Cd5Pb3S7Te (Cm) / r²SCAN / average volume per atom: 28.3 Å3/atom
Ti5Ge3C (P63/mcm) / PBEsol / average volume per atom: 14.1 Å3/atom
intermetallic TaMnCu6 (P4/mmm, tetragonal) / PET-OMat-S (machine-learned potential) / average volume per atom: 13.1 Å3/atom
beryllium nickel silicide BeNi2Si (P4/mmm, tetragonal) / vdW-DF2 / average volume per atom: 10.7 Å3/atom
cobalt oxide Co2O3 (Ia-3, cubic) / LDA / average volume per atom: 8.4 Å3/atom
C16H8F6O6S2 (P-1, triclinic), under an applied pressure of 1 GPa / rVV10 / average volume per atom: 10.5 Å3/atom; vs measured: C16H8F6O6S2 (P-1) at ambient pressure: volume = 11.34 Å³/atom (100 K, diffraction)
intermetallic Lu2WMo (P4mm, tetragonal), under biaxial strain of -1% in the (100) plane / PBEsol / average volume per atom: 20.4 Å3/atom
Sn3TiS7Se (R3m, rhombohedral) / PBEsol / average volume per atom: 22.7 Å3/atom
Ag4Au5Mn (P2/m) / r²SCAN (remark: not the ground state) / average volume per atom: 17.2 Å3/atom
A15 IrCr3, under an applied pressure of 5 GPa / PET-OMAD-S (machine-learned potential) / average volume per atom: 11.9 Å3/atom; vs measured: IrCr3 (Pm-3n) at ambient pressure: volume = 12.85 Å³/atom (diffraction)
HfZrIr2Co2In2 (P-4m2) / PBEsol / average volume per atom: 16.0 Å3/atom
intermetallic TaCo2 (I4/mmm, tetragonal) / PBEsol / average volume per atom: 12.7 Å3/atom; vs measured: TaCo2 (Fd-3m): volume = 12.59 Å³/atom (diffraction)
C20H18 (C2), +3.6% biaxial strain in the (001) plane / r2SCAN+rVV10 / average volume per atom: 8.9 Å3/atom; vs measured: unstrained C20H18 (C2): volume = 9.16 Å³/atom (130 K, diffraction)
Ga3AlS4Cl4 (Cm, monoclinic) / LDA / average volume per atom: 22.1 Å3/atom
intermetallic Nb4Ta3Mo2 (P-3m1, trigonal) / PBEsol / average volume per atom: 17.0 Å3/atom
TaNi7 (C2/m), no spin / PBEsol / average volume per atom: 11.1 Å3/atom
indium tin bismuth antimonide In4Sn4BiSb3 (P3m1, trigonal) / PET-MAD-S 1.6 (machine-learned potential) / average volume per atom: 30.1 Å3/atom
FePt3Ni2 (P1), Cm order / EAM (force field) / average volume per atom: 12.7 Å3/atom
titanium thallium oxide Ti6Tl2O (Fm-3m, cubic) / SCAN / average volume per atom: 16.0 Å3/atom
CuC2N3 (Cmcm, orthorhombic), +1% axial strain in the [001] direction / HSE06+D3 / average volume per atom: 14.8 Å3/atom
C2H16B9N (P21) / r2SCAN+D3(BJ) (remark: doubtful: the cell isn't fully relaxed) / average volume per atom: 8.4 Å3/atom; vs measured: volume = 8.97 Å³/atom (293 K, diffraction)
Al4AsSb3 (Pc, monoclinic) / PBEsol / average volume per atom: 27.6 Å3/atom
lanthanum tin nitride La3SnN2 (I4/mmm, tetragonal) / MACE-MPA-0 (machine-learned potential) / average volume per atom: 24.4 Å3/atom
WAl12 (Im-3) / TM / average volume per atom: 16.2 Å3/atom
Rh5Sn3 (Cmmm), -3.6% biaxial strain in the (001) plane / PBEsol / average volume per atom: 15.2 Å3/atom
ZnRuLaSr3O8 (Amm2, orthorhombic), under biaxial strain of -0.8% in the (100) plane / MACE-MPA-0+D3(BJ) (machine-learned potential) / average volume per atom: 13.8 Å3/atom
intermetallic Ti3Ga4 (Immm, orthorhombic), +1% axial strain in the [100] direction / PBEsol / average volume per atom: 15.5 Å3/atom
yttrium carbide YC (F-43m, cubic) / PBEsol / average volume per atom: 19.6 Å3/atom
hafnium zirconium sulfide Hf3ZrS8 (C2/m, monoclinic) / HSE06+D3 / average volume per atom: 23.3 Å3/atom
magnesium gold phosphide MgAu5P (P4/mmm, tetragonal) / OFR2 / average volume per atom: 17.5 Å3/atom
intermetallic MnFe3Pd3Ni (Pmm2, orthorhombic), under biaxial strain of +2.4% in the (001) plane / r²SCAN / average volume per atom: 13.8 Å3/atom
intermetallic Mg4Sn3 (Immm, orthorhombic), under an applied pressure of 2 GPa / PET-OMat-S (machine-learned potential) / average volume per atom: 22.8 Å3/atom